{"compound": "B2 P3 Re1 Si1", "space_group": "P6_3mc, No. 186", "method": "r²SCAN", "V/N [Å3/atom]": 13.5}
{"compound": "rock salt scandium antimonide", "method": "GGA-PBE", "E_form [eV per atom]": -0.95, "experimental value": "formation enthalpy -224 kJ/mol (298 K, direct synthesis calorimetry)"}
{"compound": "lutetium oxyfluoride", "space_group": "R-3m, No. 166", "method": "HSE", "theoretical Eg (direct) [eV]": 6.60}
{"compound": "Cd1 Ge1 S3", "space_group": "Cc, No. 9", "method": "r²SCAN", "E_form [eV per atom]": -0.53}